Simulation summary

Calculations on orthorhombic Sr4SbS2 (Cmcm) with r2SCAN+rVV10 yield a distance to the next valence band of its spin of 0.00 eV.

Calculations on BaNiZr2N4 (Cmcm) with hybrid DFT (HSE06) yield a calculated band gap of 0.00 eV.

Calculations on orthorhombic YAu2In3 (Pmc2_1) with DFT (r2SCAN) yield a plasma frequency of 3.52 eV, a rms Fermi velocity of 5.23 ×10⁵ m/s, a resistivity times mean free path of 23.3 ×10⁻¹⁶ Ω m², a lowest plasma frequency of 2.78 eV, a highest plasma frequency of 3.87 eV and a resistivity times mean free path along best axis of 19.8 ×10⁻¹⁶ Ω m².

Calculations on rhombohedral Pd3AuSb8 (R-3) with DFT (r2SCAN) yield a states at the Fermi level per eV per atom of its element (Pd 4d) of 0.18, a states at the Fermi level per eV per atom of its element (Au 5d) of 0.12, a states at the Fermi level per eV per atom of its element (Sb 5s) of 0.051 and a states at the Fermi level per eV per atom of its element (Sb 5p) of 0.28.

Calculations on ThCuSi (P-6m2) with DFT (r2SCAN) yield a unscreened plasma energy of free electrons of 3.71 eV, a least unscreened plasma energy over polarisations of 3.62 eV, a lowest plasmon of 15.08 eV, an interband onset of 0.52 eV, a sunlight absorbed by an opaque piece of 48 % and a daylight through a 10 nm film of 24 %.

Calculations on Ba21Ge2O5 (Fd-3m) with DFT (r2SCAN) yield a volume of 42.6 Å³ per atom.

Calculations on cubic ScNiZn2 (F-43m) with DFT (r2SCAN) yield a permittivity at 633 nm (ε1) of -9.1 and a permittivity at 633 nm (ε2) of 14.

With DFT (r2SCAN), we obtain for orthorhombic La2Ni4In5 (Fmmm) a width of hyperbolic range of 0.00 eV and a mean interband ε2 from 800 to 2500 nm of 42.

Calculations on Mn3PtN antiperovskite with DFT (r2SCAN) yield a shear modulus of 86.4 GPa, a Young's modulus of 215 GPa, a Poisson ratio of 0.24, a density of 9.77 g/cm³, a hydrostatic bulk modulus of 140 GPa and a universal anisotropy index of 0.01.

With DFT (r2SCAN), we obtain for hexagonal Y3Mg3Pt2Al (P-62m) an absorption of a small sphere in water (400 to 700 nm) of 21 μm²/μm³ and an absorption of a small sphere in water (700 to 1350 nm) of 5.2 μm²/μm³.

With DFT (r2SCAN), we obtain for Mg5NbRh6 (Cmmm) a unscreened plasma energy of free electrons of 4.88 eV, a least unscreened plasma energy over polarisations of 4.60 eV, a lowest plasmon of 14.92 eV, a sunlight absorbed by an opaque piece of 40 %, a daylight through a 10 nm film of 22 % and a width of hyperbolic range of 0.00 eV.

With DFT (r2SCAN), we obtain for orthorhombic La3InSn6 (Cmmm) a states at the Fermi level of 0.49 per eV per atom.

With DFT (r2SCAN), we obtain for orthorhombic CsCuAlF6 (Pnma) an electron mass (along a) of 7.5 m_e, an electron mass (along c) of 20 m_e and an electron mass (along b) of 39 m_e.

Calculations on Ga2Te2Se (Cc) with DFT (r2SCAN) yield a r2SCAN gap without the coupling of 1.06 eV. When Ga2Te2Se (defect zincblende, vacancies without long-range order, F-43m) is measured, the band gap is 1.27 eV (optical transmission and reflectance).

Calculations on triclinic C13H11ClF3NO2 (P-1) with r2SCAN+rVV10 shifted to the HSE06 gap yield a refractive index at long wavelengths of 1.73, an electronic permittivity of 2.99, a refractive index at 589 nm of 1.77, a birefringence at long wavelengths of 0.212, a birefringence at 589 nm of 0.259 and a Abbe number of 21.

With r2SCAN+U, we obtain for CuSeO4·H2O (P-1) a mean Bader charge (Cu) of 1.34 e, a mean Bader charge (H) of 0.65 e, a mean Bader charge (Se) of 2.98 e and a mean Bader charge (O) of -1.13 e.